C6H13ClN2 (Cmc21, No. 36), under 3 GPa by r²SCAN+D3(BJ) -> cell parameter a 6.661 Å, lattice constant b 9.917 Å, c-axis lattice parameter 9.284 Å, density 1.610 g/cc, mean nearest-neighbour (NN) spacing 1.140 Å, d_min(H–first shell) 1.052 Å [measured: C6H13ClN2 (Cmc21): a = 7.368, b = 10.076, c = 10.227 Å (295 K, diffraction, on the paper's own axes)]
Nb3Cr (P4/mmm, No. 123) by PBEsol -> enthalpy of formation 0.06 eV/atom
BaPdRuGe2 (I-4m2, No. 119) by MACE-MPA-0 (machine-learned potential) -> Voigt–Reuss–Hill shear modulus 30.30 GPa, VRH Young's modulus 78.72 GPa, stiffness matrix element C11 112.1 GPa, stiffness matrix element C12 53.39 GPa, stiffness matrix element C13 52.78 GPa, stiffness matrix element C33 68.06 GPa
PbGeAs2 (I-42d, No. 122), under 4 GPa by LDA -> calculated band gap E_g 0.00 eV
RbSrRhF6 (F-43m) by RS-DDH -> calculated direct band gap 6.967 eV
Ti5Al2C3 MAX phase, biaxial ε_∥ = -1%, (11-20) plane by r²SCAN+rVV10 -> DOS near E_F (about ±0.2 eV) 0.311 states/eV per atom
WMoO6 (R3m, No. 160), biaxial ε_∥ = -1%, (0001) plane by r²SCAN0 -> calculated direct band gap 4.332 eV
Nb3Cr2 (P4/mmm) by mBEEF -> DOS near E_F (about ±0.2 eV) 0.899 states/eV per atom
Ti8CdCu3 (C2/m, No. 12), -1.2% [001] uniaxial strain by r2SCAN -> cell volume per atom 16.0 Å³ per atom
K2MnFeC6N6 (Fm-3m, No. 225) by vdW-DF-cx -> largest local magnetic moment (spin contribution) 4.403 μB
Hf3TiS8, freestanding sheet, in-plane ε_xx = ε_yy = -1.5% by r2SCAN -> strain energy 5.612 meV atom⁻¹, mean in-plane stress (σ_xx + σ_yy)/2 (negative in compression) -1.656 N/m
Pb2Se3 (C2/c) by r2SCAN (remark: doubtful: it includes the strain energy of another functional's geometry) -> enthalpy of formation -0.44 eV/atom
PdO2F (C2221, No. 20), at the lattice parameters of NiO2F by PET-OMat-S (machine-learned potential) -> bulk modulus B 131 GPa
MgSc3Ru6Ni2 (R3m) by PET-OMat-S (machine-learned potential) -> stiffness matrix element C44 60.11 GPa, VRH Poisson's ratio 0.364, longitudinal acoustic velocity (polycrystalline average) 5.522 km/s, transverse elastic wave velocity in the polycrystal 2.551 km/s, Θ_D (elastic) 342.4 K
C6Cl4S4 (P21/c, No. 14), +2.4% [001] uniaxial strain by vdW-DF-cx -> directionally averaged hole effective mass (harmonic mean) 2.961 m0
Tl3SO3F3 (R3, No. 146) by HSE06 -> enthalpy of formation -1.45 eV/atom
C10H2I2O2S2 (P21/c, No. 14), under 6 GPa by r²SCAN+D3(BJ) -> min. optical phonon freq. at Γ (imag. as negative) 13.10 cm-1
tungsten monocarbide (P63/mmc, No. 194) by MS1 -> enthalpy of formation 0.17 eV/atom [measured: WC (P-6m2): formation enthalpy -37.7 kJ/mol (298 K)]
LaAu2Si2 (P4/nmm) by HSE06 -> DOS near E_F (about ±0.2 eV) 0.234 states/eV per atom
Ti5AlC2 (P-6m2, No. 187) by PBEsol -> enthalpy of formation -0.63 eV/atom
CaH2S2 (P-3m1, No. 164) by AFQMC -> atomization energy per atom 3.575 eV/atom
CsEuTe2 (P63/mmc), -2.4% uniaxial strain along [0001] by v2-sregTM -> net magnetization 1.50 Bohr magnetons per atom
Pb2TiSnO6 (Pmm2), on the lattice of Ba2TiSnO6 by LDA+U -> calculated direct band gap 2.202 eV
CsKCa2P2 (P4mm) by HSE06 -> cell volume per atom 33.4 Å³ per atom